compound; symmetry; case; method; result; lab value
CsVF4; Pmmn; -; PBE+U; "lattice constant a 7.919 angstrom; b-axis lattice constant 7.965 angstrom; unit-cell parameter c 6.718 angstrom"; a = 7.767, b = 7.766, c = 6.574 Å (295 K, on the paper's own axes)
GeBi₂S₂Te₂; I4̄m2, No. 119; P = 2 GPa; PBEsol; "lattice constant a 5.836 angstrom; unit-cell parameter c 10.74 angstrom; calculated density 7.351 g cm⁻³; mean nearest-neighbor separation 2.769 angstrom; minimum first-shell coordination distance d_min of Te 2.952 angstrom; distance from Te to its farthest first-shell neighbor 3.132 angstrom"; -
TaNbO₅; C2/m, No. 12; -; PBEsol; "lattice constant a 7.672 angstrom; b-axis lattice constant 7.712 angstrom; unit-cell parameter c 6.802 angstrom; calculated density 6.100 g cm⁻³; mean nearest-neighbor separation 1.925 angstrom; β (conventional cell) 106.8 deg"; -
Cu₂PbO₂; C2/c, No. 15; -; PBE; "lattice constant a 8.267 angstrom; b-axis lattice constant 8.443 angstrom; unit-cell parameter c 6.109 angstrom; calculated density 7.745 g cm⁻³; mean nearest-neighbor separation 1.960 angstrom; β (conventional cell) 132.5 deg"; a = 8.223, b = 8.289, c = 6.015 Å (diffraction, on the paper's own axes)
HfTi₃N₂; Amm2, No. 38; (010)-plane biaxial strain: +1%; PBEsol; "lattice constant a 3.096 angstrom; b-axis lattice constant 6.913 angstrom; unit-cell parameter c 7.282 angstrom; calculated density 7.461 g cm⁻³; mean nearest-neighbor separation 2.096 angstrom; minimum first-shell coordination distance d_min of N 2.072 angstrom"; -
Hf₄TiN₅; I4/mmm, No. 139; (001)-plane biaxial strain: +0.5%; r2SCAN; "lattice constant a 3.171 angstrom; unit-cell parameter c 22.39 angstrom; calculated density 12.27 g cm⁻³; mean nearest-neighbor separation 2.203 angstrom; minimum first-shell coordination distance d_min of N 2.139 angstrom; distance from N to its farthest first-shell neighbor 2.293 angstrom"; -
Hg2PbSnS4; Cmmm; -; r2SCAN; "lattice constant a 8.049 angstrom; b-axis lattice constant 11.37 angstrom; unit-cell parameter c 4.027 angstrom; calculated density 7.710 g cm⁻³; mean nearest-neighbor separation 2.816 angstrom"; -
KCoAsO₄; R3̄, No. 148; -; PBE+U; "lattice constant a 5.109 angstrom; unit-cell parameter c 29.05 angstrom"; a = 5.04, c = 28.764 Å (295 K, powder XRD)
Mg2VFe3O8; C2/m; -; PBE+U; "lattice constant a 10.46 angstrom; b-axis lattice constant 6.022 angstrom; unit-cell parameter c 6.037 angstrom; β (conventional cell) 125.0 deg"; -
Pd2Si; P-62m; at 5 GPa; PBEsol; "lattice constant a 6.444 angstrom; unit-cell parameter c 3.390 angstrom; calculated density 9.845 g cm⁻³; mean nearest-neighbor separation 2.445 angstrom; minimum first-shell coordination distance d_min of Si 2.397 angstrom; distance from Si to its farthest first-shell neighbor 2.608 angstrom"; "Pd2Si (C22 type, P-62m) at ambient pressure: a = 6.49, c = 3.45 Å; Pd2Si (P-62m) at ambient pressure: density 9.59 g/cm³"
NiS; Fm3̄m, No. 225; +1.5% axial strain in the [111] direction; PBE; "lattice constant a 4.744 angstrom; calculated density 5.646 g cm⁻³; mean nearest-neighbor separation 2.372 angstrom; minimum first-shell coordination distance d_min of Ni 2.372 angstrom; distance from Ni to its farthest first-shell neighbor 2.372 angstrom; average transverse strain -0.544 %"; unstrained NiS (millerite, R3m): density 5.3 g/cm³
Rb₆Ir₃CoO₁₂; R3̄, No. 148; -; PBE+U; "lattice constant a 11.42 angstrom; unit-cell parameter c 10.49 angstrom"; -